BaAg5 (P6/mmm): theory against experiment

Volume. Calculations give 20.81 Å³/atom with LDA, 22.14 Å³/atom with r²SCAN+rVV10, 23.65 Å³/atom with CHGNet 0.3.0 (machine-learned potential), 21.67 Å³/atom with PBEsol, 23.53 Å³/atom with HSE06, 22.71 Å³/atom with r2SCAN, 21.85 Å³/atom with OFR2, 22.7 Å³/atom with r²SCAN+SOC, 24.7 Å³/atom with MACE-MPA-0 (machine-learned potential), 22.14 Å³/atom with HSEsol+SOC, 23.51 Å³/atom with PET-OMat-S (machine-learned potential) and 23.4 Å³/atom with PBE. Measurements give 21.94 Å³/atom (diffraction) and 22.42 Å³/atom (diffraction).

Lattice constant a. Calculations give 5.87 Å with r2SCAN and 5.731 Å with PBEsol. Measurements give 5.71 Å (D2d).

Lattice constant c. Calculations give 4.567 Å with r2SCAN and 4.58 Å with PBEsol. Experiment gives 4.612 Å (diffraction).